{"compound": "MnFeGa", "space_group": "Pnma", "method": "r²SCAN", "volume [Å^3/atom]": 13}
{"compound": "Ca₅RhAg₄", "space_group": "P4/mmm", "method": "r²SCAN", "volume [Å^3/atom]": 24}
{"compound": "Rb2NdYSe4", "space_group": "P2/m", "method": "r²SCAN+rVV10", "volume [Å^3/atom]": 31}
{"compound": "Nb₂FeRh₅", "space_group": "Pbam", "method": "r²SCAN", "volume [Å^3/atom]": 14}
{"compound": "Mg5Au6Ge", "space_group": "Cmmm", "method": "r²SCAN", "volume [Å^3/atom]": 18}
{"compound": "Sr₃Sc₂(SeO₃)₆", "space_group": "R3̄c", "method": "r²SCAN", "volume [Å^3/atom]": 16}
{"compound": "YbAuIn₂", "space_group": "Cmcm", "method": "r²SCAN", "volume [Å^3/atom]": 23, "lab value": "volume 23.16 Å³/atom (diffraction)"}
{"compound": "CaMnCoAs₂", "space_group": "Cm", "method": "r²SCAN", "volume [Å^3/atom]": 20}
{"compound": "Ca₂MgPt₃Si₄", "space_group": "P4̄m2", "method": "r²SCAN", "volume [Å^3/atom]": 18}
{"compound": "Ba₂Rh₄InSn", "space_group": "P3̄m1", "method": "r²SCAN", "volume [Å^3/atom]": 26}
{"compound": "LaPdO3", "space_group": "R-3c", "method": "r²SCAN", "volume [Å^3/atom]": 13, "lab value": "LaPdO3 (Pnma): volume 12.86 Å³/atom (diffraction)"}
{"compound": "Sr₂PdSn", "space_group": "Amm2", "method": "r²SCAN", "volume [Å^3/atom]": 32}